Simulation summary

Calculations on CaMgCu [P21/c, no. 14] with r2SCAN yield an a of 6.530 angstrom, a b lattice parameter of 5.712 angstrom, a c-axis length of 7.924 angstrom, a crystal density of 3.078 g/cm^3, a mean nearest-neighbour distance of 2.735 angstrom and a ∠(a, c) of the conventional cell of 110.9 °.

Calculations on substitutional Pb on the Sn site (site 2 of 3) in VSn3S6Se2 [P2/m, no. 10] (substituted fraction x = 1/6) with r2SCAN+D3(BJ) yield an a of 6.427 angstrom, a b lattice parameter of 3.594 angstrom, a c-axis length of 11.96 angstrom, an average nearest-neighbor distance at the 6-coordinate dopant site of 2.742 angstrom and a relative change in volume per atom of 0.988 %.

With r2SCAN+D3(BJ), we obtain for PtSeTe [P-3m1, no. 164] an a of 3.900 angstrom and a c-axis length of 10.39 angstrom.

With PBEsol, we obtain for MnCu4Sn [Cm, no. 8] an a of 8.391 angstrom, a b lattice parameter of 4.845 angstrom and a c-axis length of 4.863 angstrom.

With r2SCAN, we obtain for Bi substituting for Ge in Sr2ZrGeO6 [Fm-3m] (1 in 4) an a of 8.082 angstrom and a relative change in volume per atom of 6.047 %.

With r2SCAN, we obtain for substitutional S on the Se site in chalcopyrite copper aluminum selenide (substituted fraction x = 1/16) an a of 5.578 angstrom, a c-axis length of 11.00 angstrom, an average nearest-neighbor distance at the 4-coordinate dopant site of 2.293 angstrom and a relative change in volume per atom of -1.004 %.

Calculations on substitutional Ir on the Co site (site 1 of 2) in Co3C2Se2O10 [C2/m, no. 12] (substituted fraction x = 1/6) with r2SCAN yield an a of 9.283 angstrom, a b lattice parameter of 6.423 angstrom, a c-axis length of 7.537 angstrom, an average nearest-neighbor distance at the 6-coordinate dopant site of 2.060 angstrom and a relative change in volume per atom of -1.988 %.

Calculations on Ag substituting for In in Pt9ZnIn2 [P4/mmm] (1 in 4) with r2SCAN yield an a of 3.972 angstrom, a c-axis length of 11.89 angstrom, an average nearest-neighbor distance at the 12-coordinate dopant site of 2.829 angstrom and a relative change in volume per atom of -0.496 %.

Calculations on substitutional Sn on the Ge site in Sr3GeO5 [I4/mcm, no. 140] (substituted fraction x = 1/4) with r2SCAN yield an a of 6.887 angstrom, a c-axis length of 11.45 angstrom, an average nearest-neighbor distance at the 4-coordinate dopant site of 1.924 angstrom and a relative change in volume per atom of 2.045 %.

Experiment gives FeAl6 (Cmcm) a = 7.437 Å (diffraction, on the paper's own axes). With r2SCAN, we obtain for FeAl6 [Cmcm, no. 63] an a of 7.368 angstrom, a b lattice parameter of 6.403 angstrom and a c-axis length of 8.677 angstrom.

Calculations on substitutional Cu on the Bi site in SrBi2O6 [P-31m, no. 162] (substituted fraction x = 1/6) with HSE06 yield an a of 5.427 angstrom, a c-axis length of 5.409 angstrom, an average nearest-neighbor distance at the 6-coordinate dopant site of 1.868 angstrom and a relative change in volume per atom of -3.796 %.

Calculations on substitutional Al on the Si site in ordered Sn0.5Si0.5O2 [Cmmm, no. 65] (substituted fraction x = 1/4) with r2SCAN yield an a of 6.310 angstrom, a b lattice parameter of 6.442 angstrom, a c-axis length of 2.968 angstrom, an average nearest-neighbor distance at the 6-coordinate dopant site of 1.931 angstrom and a relative change in volume per atom of 2.054 %.